First-principles data

crystal & space group & method & static k value & experiment \\
\hline
orthorhombic LaHfO$_2$N (lanthanum hafnium oxynitride) & Pnma, orthorhombic & r2SCAN & 56.4 & static permittivity 30 \\
Pb3GeTe4 & I-43m & r²SCAN+rVV10 & 124.9 & - \\
monoclinic GaVO$_4$ (gallium orthovanadate) & C2/m, monoclinic & r²SCAN+U & 11.6 & - \\
monoclinic Pb$_7$Sb$_2$F$_{20}$ & C2/m, monoclinic & r²SCAN+rVV10 & 38.8 & - \\
monoclinic Nb$_3$Al$_5$Ga$_6$MgO$_{24}$ & Cm, monoclinic & r²SCANh & 14.4 & - \\
CaAlB3O7 & Cmme & r2SCAN & 11.1 & - \\
triclinic Nb$_4$TiZr$_3$O$_{12}$N$_4$ & P1, triclinic & HSE06 & 33.7 & - \\
monoclinic Ge$_4$Si$_5$O$_{18}$ & C2/c, monoclinic & r2SCAN & 5.2 & - \\
monoclinic Gd$_2$Si$_2$O$_7$ (gadolinium disilicate) & P2$_1$/c, monoclinic & r²SCAN, with HSE06's ε∞ & 13.1 & - \\
monoclinic Bi$_4$As$_4$O$_{11}$S & Pc, monoclinic & r²SCAN+D4 & 18.7 & - \\
monoclinic TaCdSrN$_3$ & Cc, monoclinic & HSE06 & 11.9 & - \\
RaHfO3 & Pm-3m & r2SCAN & 35.0 & - \\